First-principles data

1. Ni2Pd2Co3Mn (P-4m2, No. 115): DFT-LDA cell volume per atom 11 Å^3/atom
2. Pb4SSe2Te (Cmme, No. 67): GFN1-xTB (tight binding) cell volume per atom 26 Å^3/atom
3. carbon dioxide-I: v2-sregTM (remark: doubtful) hole effective mass (harmonic mean over directions) 5.302 m0
4. B1 thallium monochloride, +2% biaxial strain in the (110) plane: DFT (PBEsol) volumetric mass density 6.169 g/cc, mean NN distance 3.163 Å, smallest first-neighbour distance of thallium 3.163 Å, longest Tl bond length in the first coordination shell 3.228 Å, perpendicular strain ε⊥ along the (110) normal -2.142 % [expt.: unstrained TlCl (NaCl structure, Fm-3m): density 6.37 g/cm³]
5. CuGeO3 (copper metagermanate) (R3c, No. 161): SevenNet-l3i5 (machine-learned potential) (remark: without LO-TO splitting) maximum zone-center phonon frequency (no LO-TO splitting) 616 1/cm [expt.: CuGeO3 (orthorhombic, Pmma): highest zone-centre phonon 880 cm⁻¹ (powder, 300 K, FT-Raman spectroscopy)]
6. Al2Au5Ca2 (P4/mmm, No. 123), -0.5% biaxial strain in the (100) plane: DFT (r2SCAN) (remark: doubtful) electronic DOS in a window of about ±0.2 eV centered on the Fermi energy 0.419 states/eV per atom
7. NiPtRu4 (Pm, No. 6): MACE-MPA-0 (machine-learned potential) lowest Γ-point phonon frequency excluding acoustic modes (imaginary reported as negative) 91.19 1/cm
8. zircon-type lutetium vanadate (I41/amd, No. 141), +1% uniaxial strain along [110]: DD-PBE0 calculated minimum vertical band gap 4.941 eV [expt.: unstrained LuVO4 (I41/amd): band gap 3.87 eV (luminescence excitation spectra)]